First-principles data

crystal; symmetry; case; theory; remark; result; measured
Fe6Co5Ni; Cmmm; -; DFT (r2SCAN); -; "density of states within about 0.4 eV of the Fermi level 0.617 states/eV per atom; spin polarisation near the Fermi level -56.78 %; largest spin moment on one atom 3.096 μB"; -
Hf2GeSi3N8; Pm; -; mBJ; doubtful; hole mass (harmonic mean over directions) 1.797 m_e; -
Zn2SiO4; Pbam; -; MACE-MPA-0 (machine-learned potential); -; volume 9.5 Å³/atom; Zn2SiO4 (R-3): volume = 12.52 Å³/atom (diffraction)
LaIrSi3; I4mm; neutral missing silicon atom (v_Si) (5-fold site), supercell of 45 atoms; r2SCAN+D3(BJ); -; density of states within about 0.4 eV of the Fermi level 0.301 states/eV per atom; -
TiWAsP; Imm2; -; PET-OMAD-S (machine-learned potential); -; bulk modulus 179 GPa; -
CsTlClI (110); P4mm; film thickness 3.5 Å; PET-MAD-S 1.6 (machine-learned potential); -; surface energy 0.11 J/m2; -
YGa2; P6/mmm; neutral missing gallium atom (v_Ga), Ga-rich limit, 24-atom supercell; DFT (r2SCAN); -; formation energy 1.95 eV; -
SnGeO4; Pmn21; (100) surface, 6.1 Å film; rigid-ion Morse (force field); -; surface energy 2.00 J/m2; -
VP; -; (10-10)-oriented slab, around 8 angstroms thick, outermost phosphorus swapped out for arsenic; WC; -; "density of states within about 0.2 eV of the Fermi level 0.927 states/eV per atom; spin polarisation near the Fermi level -5.27 %; largest spin moment on one atom 0.429 μB"; -
Nb4ZnAg2Al6Si3; Pmm2; -; PW91; doubtful: it includes the strain energy of another functional's geometry; energy of mixing from Nb4Zn3Al6Si3 and Nb4Ag3Al6Si3 in the Pmm2 structure -24.17 meV/atom; -
Sn3Ge5; Pmc2_1; substitutional arsenic on the germanium site (As_Ge) (site 4 of 5), doped with 10% arsenic; DFT (PBEsol); -; density of states within about 0.4 eV of the Fermi level 0.185 states/eV per atom; -
FeCoSi4; R-3m; -; SevenNet-l3i5 (machine-learned potential); -; "shear modulus (Hill average) 18.15 GPa; Young's modulus (Hill average) 52.62 GPa; elastic constant C11 203.9 GPa; elastic constant C12 162.6 GPa; elastic constant C13 153.1 GPa; elastic constant C33 227.3 GPa"; -
1T'-MoTe2; -; neutral carbon interstitial (C_i), 24-atom host supercell, chemical potentials taken from the elemental phases; vdW-DF-C09; doubtful: it includes the strain energy of another functional's geometry; formation energy 2.22 eV; -
monoclinic ZrO2; P2_1/c; neutral missing oxygen atom (v_O) (3-fold site), supercell of 24 atoms; DFT (PBEsol); -; "calculated widest gap near the Fermi level 2.918 eV; calculated gap between filled and empty levels 0.527 eV"; undoped ZrO2 (P21/c): band gap = 5.5 eV
IrSbTe; Pca21; (100) surface, 16.0 Å film; HSE06@PBE; -; ionization energy 5.16 eV; -
YNi2Si2; I4/mmm; neutral missing silicon atom (v_Si), 25-atom host supercell, chemical potentials taken from the elemental phases; DFT (PBEsol); -; formation energy 3.31 eV; -